Simulation summary

Al substituting for Si in MoCoSi (F-43m) (25% Al) was studied in PBE, where its lattice constant a equals 5.566 angstrom, its average distance from the dopant site to its 4 nearest neighbors equals 2.470 angstrom and its per-atom volume change ΔV/V_0 equals 1.105 %.

Mg2Zn3O5 (Imm2) was studied in PBE, where its lattice constant a equals 3.277 angstrom, its b equals 16.35 angstrom and its c lattice constant equals 4.576 angstrom.

Within PBEsol, cubic Mo (Im-3m, No. 229) is found to have a density of electronic states g(E) within roughly 0.2 eV on either side of the Fermi level of 0.620 states/eV per atom and a mean Fermi velocity ⟨v_F⟩ of 7.913 10⁵ m/s.

cubic WZnSrBaO₆ (F-43m, No. 216) was studied in PBEsol, where its volume per atom equals 13 A^3/atom.

Within r2SCAN, the (110) surface of rock-salt TiN (Fm-3m) (7.4 Å film) is found to have a work function φ of 2.9 eV. In experiments on TiN (Fm-3m), the work function is 4.5 eV.

A (11-20)-oriented surface of rhombohedral ZrCaNP (R3m, No. 160) (7.1 Å film) was studied in PBE, where its IP equals 3.8 eV.

Within PET-OMat-S (machine-learned potential), a neutral missing Sc atom (site 2 of 5) in trigonal ZrSc (P3m1, No. 156) (40-atom cell, Sc-rich) is found to have a defect formation enthalpy ΔH_f of 2.2 eV.

tetragonal ordered BaZr₀.₅Ti₀.₅O₃ (P4/mmm, No. 123) was studied in GW (G0W0 from PBE), where its computed bandgap equals 3.7 eV. As measured, BaZr0.5Ti0.5O3 (alloy, Pm-3m) has a band gap of 3.3 eV (diffuse reflectance).

Te substituting for S in a sheet of B6C3SeS2 (1 in 6) was studied in HSE06, where its computed max. energy gap near E_F equals 1.593 eV and its computed gap between the highest occupied and lowest unoccupied levels equals 1.593 eV.

tetragonal ordered Zr₀.₅Hf₀.₅Se₂ (I-4m2, No. 119) was studied in PET-OMAD-S (machine-learned potential), where its E_form equals -1.2 eV per atom.

Within r²SCAN+D3(BJ), a sheet of 1T-HfS2 (P-3m1) (3 layers) is found to have a cleavage energy E_cl of 0.4 J/m^2.

Mo at the vanadium position in sulvanite VCu₃S₄ (1 in 4) was studied in PBE+U, where its computed max. energy gap near E_F equals 0.411 eV and its computed gap between the highest occupied and lowest unoccupied levels equals 0.000 eV. Experimentally, undoped VCu3S4 (P-43m) has a band gap of 1.55 eV (powder, optical spectroscopy).

Within r²SCAN0, a neutral missing N atom (next to 4 In) in trigonal ordered In₀.₅Al₀.₅N (P3m1, No. 156) (32-atom cell) is found to have a computed max. energy gap near E_F of 1.836 eV and a computed gap between the highest occupied and lowest unoccupied levels of 0.000 eV. In the lab, In0.5Al0.5N (alloy, wurtzite, P63mc) shows an optical gap of 2.56 eV (film, sputtered on sapphire, degenerate n-type 10^20-10^21 cm-3, Burstein-Moss shifted).

Within PBEsol, Nb at the Ta position (site 1 of 3) in rhombohedral Ta₃TiC₃ (R3m, No. 160) (1 in 12) (remark: doubtful: it includes the strain energy of another functional's geometry) is found to have a substitutional energy of 0.0 eV.

Ag substituting for Pt (site 3 of 4) in Pt4SiGe3 (Pm) (12.5% Ag) was studied in r2SCAN, where its density of electronic states g(E) within roughly 0.4 eV on either side of the Fermi level equals 0.275 states/eV per atom.

Within LDA, a sheet of 3R-WS2 (R3m) (2 layers) (remark: doubtful) is found to have a CBM depth below vacuum of 4.0 eV.

Pt3CoSi4 (Cm) was studied in PET-OMat-S (machine-learned potential), where its bulk modulus B_0 equals 179 GPa.

A (1 0 0)-oriented surface of monoclinic CuAgZr₄ (C2/m, No. 12) (5.7 Å film) was studied in r2SCAN, where its work function φ equals 3.8 eV.

A (0 0 1)-oriented surface of baddeleyite-type TiO₂ (P2₁/c, No. 14) (7.5 Å film) was studied in LDA, where its CBM depth below vacuum equals 5.2 eV. In the lab, TiO2 (rutile, P42/mnm) shows an electron affinity of 3.9 eV (approximate).

Within HSE06, PdF4 (I41md) is found to have a computed minimum direct band gap of 2.862 eV.

Within PBEsol, a neutral Ni vacancy in Fe2PtNi (Cmmm) (32-atom cell, from the pure elements) is found to have a defect formation enthalpy ΔH_f of 2.1 eV.

hexagonal ordered Ba₀.₅Sr₀.₅Pt₅ (P6/mmm, No. 191) was studied in PBE, where its E_form equals -0.5 eV per atom.

cubic ordered Ba₀.₂₅Ca₀.₇₅TiO₃ (Im-3m, No. 229) was studied in rigid-ion Morse (force field), where its Hill shear modulus equals 87.68 GPa, its E_VRH equals 225.0 GPa and its highest phonon frequency at q = 0 for the cell used in the calculation equals 796.4 cm^-1.

Within B3LYP, As at the S position (next to 1 Hg and 3 Mg) in rhombohedral ordered Mg₀.₅Hg₀.₅S (R3m, No. 160) (1 in 14) is found to have a computed max. energy gap near E_F of 0.963 eV, a computed gap between the highest occupied and lowest unoccupied levels of 0.931 eV and a maximum local spin moment of 0.218 μ_B.

A (1 1 0)-oriented surface of tetragonal MoGeSi (I4mm, No. 107) (11.5 Å film) was studied in PBE, where its work function φ equals 4.2 eV.

Within HSE06@PBE, the (11-20) surface of InGaAl2N4 (P3m1) (6.5 Å film) is found to have a computed bandgap of 2.4 eV.

Within HSE06@PBE, a sheet of Sb2Te3 (Pnma) (1 layer) is found to have a computed bandgap of 1.2 eV. Measurements on Sb2Te3 (phase not stated) find a band gap of 0.3 eV (approximate value, p-type).

Ti substituting for Sn in AgSnSe2 (R-3m) (14.3% Ti) was studied in r2SCAN, where its density of electronic states g(E) within roughly 0.4 eV on either side of the Fermi level equals 0.275 states/eV per atom.

Within PBEsol, monoclinic ordered BeZn₃S₃Te₀.₅Se₀.₅ (Pm, No. 6) is found to have an electron band mass of 0.18 m_e.

Within PBE+D3(BJ), rhombohedral Bi₃Se₄ (R-3m, No. 166) is found to have a density of electronic states g(E) within roughly 0.4 eV on either side of the Fermi level of 0.338 states/eV per atom.

Within PBE+D3(BJ), the (110) surface of zinc-blende MgSe (F-43m) (6.3 Å film) is found to have a computed minimum direct band gap of 2.790 eV. In the lab, bulk MgSe (zinc blende, F-43m) shows a band gap of 4.05 eV (300 K).

tetragonal SnTiHf₂Pb₄O₁₂ (I4mm, No. 107) was studied in r2SCAN, where its E_form equals -2.5 eV per atom.